Computed values

Within LDA, Zn4CuGaAs (zinc copper gallium arsenide) in P4/mmm, no. 123 is found to have a density of states within about 0.2 eV of the Fermi energy of 0.329 states/eV per atom. the Ag-Zr-Ta compound AgZrTa in Cmme, no. 67 was studied in PET-OMAD-S (machine-learned potential), where its E_form equals 0.01 eV per atom. LaPdZnSi2 (lanthanum palladium zinc silicide) in I-4m2, no. 119 (on the lattice of LaPdZnGe2) was studied in PET-OMAD-S (machine-learned potential), where its lowest Γ-point phonon frequency excluding acoustic modes (imaginary reported as negative) equals 67.22 1/cm. Experimentally, ZrGeO4 (I41/a) has a volume of 10.41 Å³/atom (diffraction). Within r2SCAN, zirconium orthogermanate in Cmmm, no. 65 is found to have an average volume per atom of 11.1 Å³ per atom.